{"compound": "AgCrCs2CuTe4", "space_group": "Cm, #8", "method": "HSE06", "V/N [Å3/atom]": 31.8}
{"compound": "AgAu2In6Ni3Pd3", "space_group": "R3, #146", "method": "HSE06", "V/N [Å3/atom]": 18.1}
{"compound": "Ag4LaSi2", "space_group": "P2/m, #10", "method": "PET-OMAD-S (machine-learned potential)", "V/N [Å3/atom]": 18.4}
{"compound": "orthorhombic PtSi", "method": "PET-OMAD-S (machine-learned potential)", "V/N [Å3/atom]": 14.9, "observed": "volume 14.79 Å³/atom (diffraction)"}
{"compound": "BiCl6Li2Rb", "space_group": "R-3, #148", "method": "MACE-MPA-0 (machine-learned potential)", "V/N [Å3/atom]": 31.1}
{"compound": "PdPt2Ti2", "space_group": "P4/mbm, #127", "method": "r2SCAN", "V/N [Å3/atom]": 16.0}
{"compound": "SSb4Se4Te", "space_group": "C2/m, #12", "method": "r2SCAN+D3(BJ)", "V/N [Å3/atom]": 27.5}
{"compound": "In5NiPd6", "space_group": "Immm, #71", "method": "r2SCAN", "V/N [Å3/atom]": 16.7}
{"compound": "Ca3Ni2Ga3", "space_group": "C2/m", "method": "r2SCAN+rVV10", "V/N [Å3/atom]": 20.6}
{"compound": "NiPd3Pt3Sn", "space_group": "Amm2, #38", "method": "r2SCAN", "V/N [Å3/atom]": 15.1}
{"compound": "spinel GeMg2O4", "method": "SCAN0", "V/N [Å3/atom]": 9.8, "observed": "volume 10.01 Å³/atom (diffraction)"}
{"compound": "IrNbSr", "space_group": "P4/nmm, #129", "method": "PBEsol", "V/N [Å3/atom]": 24.7}
{"compound": "GeS5Sc5", "space_group": "C2/m, #12", "method": "r2SCAN", "V/N [Å3/atom]": 19.9}
{"compound": "CoNi2Pt2", "space_group": "C2, #5", "method": "PBEsol", "V/N [Å3/atom]": 12.4}
{"compound": "Mo5Ta2", "space_group": "R-3m, #166", "method": "EAM (force field)", "V/N [Å3/atom]": 16.2}
{"compound": "Al2GaInP3Sb", "space_group": "Amm2, #38", "method": "PBEsol", "V/N [Å3/atom]": 23.5}
{"compound": "CaIrRu", "space_group": "Imma", "method": "r2SCAN", "V/N [Å3/atom]": 17.7}
{"compound": "BrSbSr2", "space_group": "R-3m, #166", "method": "BEEF-vdW", "V/N [Å3/atom]": 38.6}
{"compound": "Al2As2BP", "space_group": "P3m1, #156", "method": "PBEsol", "V/N [Å3/atom]": 18.9}
{"compound": "CuHfSi2", "space_group": "P4/nmm, #129", "method": "PBEsol", "V/N [Å3/atom]": 14.8}
{"compound": "MnP-type RhSb", "method": "PET-OMAD-S (machine-learned potential)", "V/N [Å3/atom]": 18.2, "observed": "volume 18.26 Å³/atom (diffraction)"}
{"compound": "FeNS", "space_group": "Pmn21, #31", "method": "MACE-MPA-0 (machine-learned potential)", "V/N [Å3/atom]": 10.2}
{"compound": "IrNi4Ta", "space_group": "F-43m, #216", "method": "HSE06", "V/N [Å3/atom]": 11.9}
{"compound": "CaHgO2", "space_group": "P63/mmc, #194", "method": "PBEsol", "V/N [Å3/atom]": 17.0}